orthorhombic ordered Cs<sub>0.5</sub>Rb<sub>0.5</sub>S (Imm2, no. 44), point defect Se<sub>S</sub>, 12.5% Se; DFT-r2SCAN; theoretical largest energy gap near the Fermi level 1.929 eV; theoretical E<sub>LUMO</sub> − E<sub>HOMO</sub> 1.929 eV
TaRu2Rh (P4/mmm), neutral Ta vacancy, 32-atom cell; DFT-r2SCAN; mean outward relaxation of the nearest neighbours around the defect -0.057 Å; largest atomic shift in the host crystal 0.080 Å
CaMgP2Te6 (R3); MACE-MPA-0+D3(BJ) (machine-learned potential); atomic volume 29.9 Å^3/atom
LiSrAs (Pnma); DFT-r2SCAN; atomic volume 23.3 Å^3/atom [experimental value: volume 23.13 Å³/atom (295 K, diffraction)]
orthorhombic iron monoboride (FeB) (Cmcm, no. 63), point defect Ni<sub>Fe</sub>, 1 in 12; MS0; mean density of states in a window of roughly ±0.4 eV centred on E<sub>F</sub> 0.412 states/eV per atom; spin polarisation in the vicinity of the Fermi level -27.27 %; total spin moment m<sub>s</sub> of the cell 18.19 μB; maximum site-projected spin moment 1.764 μB
cubic MnCdTl<sub>2</sub>F<sub>6</sub> (Fm-3m, no. 225), point defect Mn<sub>Tl</sub><sup>0</sup>, 30-atom cell; DFT-r2SCAN; total spin moment m<sub>s</sub> of the cell 19.07 μB; maximum site-projected spin moment 4.577 μB
tetragonal Ir<sub>3</sub>Hf<sub>2</sub>Mg(110) slab (P4/mmm, no. 123), 6.7 Å film; MGGAC; E<sub>vac</sub> − E<sub>F</sub> 4.53 eV
PdNb, (100)-oriented film, about 9 Å thick (on the ordered crystal's own axes), with Ta for the outermost Nb; HSEsol; mean density of states in a window of roughly ±0.2 eV centred on E<sub>F</sub> 0.760 states/eV per atom
orthorhombic AgLa<sub>2</sub>As(110) slab (Cmcm, no. 63), 8.0 Å film; DFT-HSE06 (remark: doubtful: it includes the strain energy of another functional's geometry); E<sub>surf</sub> 0.90 J/m²
monoclinic Sn<sub>2</sub>SrRb<sub>2</sub>Se<sub>4</sub>(010) slab (C2/m, no. 12), 8.4 Å film; rev-vdW-DF2; EA 2.90 eV
rhombohedral MoNb<sub>4</sub>S<sub>10</sub> (R3m, no. 160), point defect Vac<sub>S</sub><sup>0</sup> (site 1 of 10), 45-atom cell; r2SCAN+D3(BJ); mean density of states in a window of roughly ±0.4 eV centred on E<sub>F</sub> 0.529 states/eV per atom
n = 2 Ruddlesden–Popper Ti<sub>2</sub>Sr<sub>3</sub>O<sub>7</sub>, point defect Ag<sub>Sr</sub> (12-fold site), 1 in 6; DFT-PBEsol; total spin moment m<sub>s</sub> of the cell 0.936 μB; maximum site-projected spin moment 0.172 μB
TiNiCu2, (010) film, about 8 Å thick (on the ordered crystal's own axes), with Ag for the outermost Cu; DFT-r2SCAN; E<sub>vac</sub> − E<sub>F</sub> 4.26 eV
orthorhombic Ni<sub>2</sub>TiHf<sub>2</sub>(001) slab (Immm, no. 71), 12.6 Å film; DFT-PBEsol; E<sub>vac</sub> − E<sub>F</sub> 3.29 eV
tetragonal AlPtCa(100) slab (P4/nmm, no. 129), 8.4 Å film; DFT-HSE06; theoretical band-gap energy 0.00 eV
RuSe2 (C2/m), sheet, 2 layers; HSE06+D3; IP 5.50 eV
monoclinic AlIn<sub>2</sub>Sc<sub>4</sub>N<sub>7</sub> (Cm, no. 8), point defect Vac<sub>In</sub><sup>0</sup> (site 2 of 2), 42-atom cell, from the pure elements; DFT-r2SCAN; formation energy 5.19 eV
rhombohedral Zn<sub>5</sub>Cd<sub>2</sub>S<sub>5</sub>Te<sub>2</sub> (R3m, no. 160), point defect As<sub>S</sub> (site 1 of 5), 1 in 15; DFT-r2SCAN; a 4.047 Å; unit-cell edge length c 70.38 Å; mean dopant-site bond length (CN = 4) 2.409 Å; change in average atomic volume 0.263 %
orthorhombic Pd<sub>3</sub>Se<sub>2</sub> (Cmcm, no. 63), point defect S<sub>Se</sub> (8-fold site), 1 in 12; rev-vdW-DF2; mean density of states in a window of roughly ±0.4 eV centred on E<sub>F</sub> 0.645 states/eV per atom
tetragonal Al<sub>4</sub>RhIr<sub>3</sub> (I4/mmm, no. 139); DFT-HSE06; mean density of states in a window of roughly ±0.4 eV centred on E<sub>F</sub> 0.226 states/eV per atom
monoclinic bismuth orthoborate (BiBO<sub>3</sub>) (P2<sub>1</sub>/c, no. 14); DFT-PBEsol; theoretical band-gap energy 3.06 eV
tetragonal Ir<sub>5</sub>VNb<sub>4</sub>(110) slab (P4/mmm, no. 123), 4.0 Å film; DFT-HSE06 (remark: doubtful); mean density of states in a window of roughly ±0.2 eV centred on E<sub>F</sub> 0.779 states/eV per atom
orthorhombic NiCoTi<sub>2</sub>Si<sub>2</sub> (Pmc2<sub>1</sub>, no. 26), point defect Co<sub>Ni</sub><sup>0</sup>, 24-atom cell; DFT-PBEsol (remark: doubtful: the average over energy may be far from the value at the Fermi level itself, and can even change the other way); mean density of states in a window of roughly ±0.4 eV centred on E<sub>F</sub> 0.744 states/eV per atom
tetragonal Be<sub>2</sub>BaN<sub>2</sub>(101) slab (I4/mcm, no. 140), 9.3 Å film; PBEsol+D3; EA 1.75 eV